Lattice constant c: theory against experiment

### BaCl2 (P-62m)
| source | value | notes |
|---|---|---|
| lab | 4.675 Å | hexagonal |
| r²SCAN | 4.658 Å | calculated |
| GGA-PBEsol | 4.582 Å | calculated |
| GGA-PBE | 4.697 Å | calculated |
| PBE+D3(BJ) | 4.62 Å | calculated |

### Li (P63/mmc)
| source | value | notes |
|---|---|---|
| lab | 5.093 Å | 78 K, diffraction |
| PBE+D3(BJ) | 4.827 Å | calculated |

### Mg2GdCu9 (P63/mmc)
| source | value | notes |
|---|---|---|
| lab | 16.21 Å | hexagonal, ordered CeNi3-derived, 300 K, powder x-ray diffraction |
| PBE+U | 16.23 Å | calculated |

### melilite Sr2CoGe2O7
| source | value | notes |
|---|---|---|
| lab | 5.325 Å | diffraction |
| HSE | 5.347 Å | calculated |
| GGA-PBEsol | 5.31 Å | calculated |
| PBE+U | 5.4 Å | calculated |